Simulation summary

| formula | symmetry | case | functional | remark | result | expt. |
|---|---|---|---|---|---|---|
| PtBaSeO6 | P312 | - | MS1 | - | hole effective mass (harmonic mean over directions) 4.602 m_e | - |
| Ni2HfSi2 | I4/mmm | - | DFT-PBEsol | - | volume 13 A^3/atom | - |
| HfBaN2 | I-42d | using the BaTiN2 cell parameters | hybrid DFT (HSE06) | - | calculated band gap 3.3 eV | unstrained HfBaN2 (P4/nmm): band gap = 2.17 eV (polycrystal, optical absorption edge) |
| Mo4W2C5Si | P3m1 | - | PET-OMat-S (machine-learned potential) | without LO-TO splitting | highest optical phonon frequency at Γ 714 cm⁻¹ | - |
| ordered SrMgAg2Al1.5In0.5 | Cm | - | DFT (r2SCAN) | - | E_form -0.3 eV per atom | - |
| CaMgS2 | R-3m | - | DFT (r2SCAN) | - | volumetric mass density 2.635 g cm⁻³; mean nearest-neighbour (NN) spacing 2.688 Å; a 3.854 Å; lattice parameter c 18.89 Å; average nearest-neighbor distance at the 6-coordinate Mg site 2.649 Å | - |
| BiTaNa2O6 | R3 | - | SevenNet-l3i5+D3(BJ) (machine-learned potential) | - | E_form -1.9 eV per atom | - |
| ordered Ga0.2Al0.8P | I-4 | -0.8% (001) biaxial strain | BEEF-vdW | - | calculated band gap 1.8 eV | - |